Simulation summary

According to PBE, the (010) surface of ScIn2AlN4 in Cm (6.8 Å film) has a theoretical band-gap energy of 1.39 eV. At the PBE+D3(BJ) level, the ordered Mg0.5Zn0.5O(11-20) surface in R-3m (film thickness 6.1 Å) shows a theoretical band-gap energy of 0.93 eV. Experiment gives Mg0.5Zn0.5O (alloy) a band gap of 4.5 eV (film). According to HSE06@PBE, SiGe2N4 in P2_1/m has a theoretical band-gap energy of 4.44 eV. According to PBEsol, the PtNiAl3(11-20) surface in P3m1 (film thickness 6.2 Å) has a theoretical band-gap energy of 0.00 eV. At the PBE+D3(BJ) level, NaLiBaCa5N2 in Amm2 shows a theoretical band-gap energy of 0.00 eV. According to HSE06, PbSiGe3C5 in R3m has a theoretical band-gap energy of 1.21 eV. According to PBEsol, FeRu in P4/mmm has a theoretical band-gap energy of 0.00 eV. According to PBE, the (311) surface plane of rhodium (Rh) in Fm-3m (film thickness 12.5 Å) has a theoretical band-gap energy of 0.00 eV. When bulk Rh (Fm-3m) is measured, the band gap is 0 eV (a metal, no gap). According to revPBE, PtTe2 in P-3m1 has a theoretical band-gap energy of 0.00 eV. In the lab, PtTe2 (1T monolayer, P-3m1) shows a band gap of 0.51 eV (monolayer, film, scanning tunneling spectroscopy). According to PBE0@PBE, the (010) surface of In2AlP2As in Cm (6.2 Å film) has a theoretical band-gap energy of 1.95 eV. According to HSE06@PBE, an isolated sheet of MoSeTe in P-3m1 (number of layers: 1) has a theoretical band-gap energy of 1.84 eV. At the r2SCAN level, the (010) surface plane of lead telluride (PbTe) in P6_3/mmc (film thickness 3.9 Å) shows a theoretical band-gap energy of 0.00 eV. Experiment gives bulk PbTe (cubic, Fm-3m) a band gap of 0.31 eV (298 K). At the r²SCAN+SOC level, the LaSH(100) surface in P4/nmm (film thickness 4.1 Å) shows a theoretical band-gap energy of 2.88 eV. According to PBE0@PBE, SnGeSi10 in Cm has a theoretical band-gap energy of 1.68 eV. According to HSE06@PBE, rosiaite-type lead metaantimonate has a theoretical band-gap energy of 3.11 eV. In experiments on it, the band gap is 3.54 eV (powder, UV-vis diffuse reflectance). According to r2SCAN, the PdAsSe(110) surface in P2_13 (film thickness 8.6 Å) has a theoretical band-gap energy of 0.00 eV.